How well do first-principles methods describe K2ZnCr4O14·2H2O (P-1)?

### Volume
| source | value | notes |
|---|---|---|
| r2SCAN+rVV10 | 12.98 Å³/atom | calculated |
| r²SCAN | 13.42 Å³/atom | calculated |
| experiment | 13.58 Å³/atom | diffraction |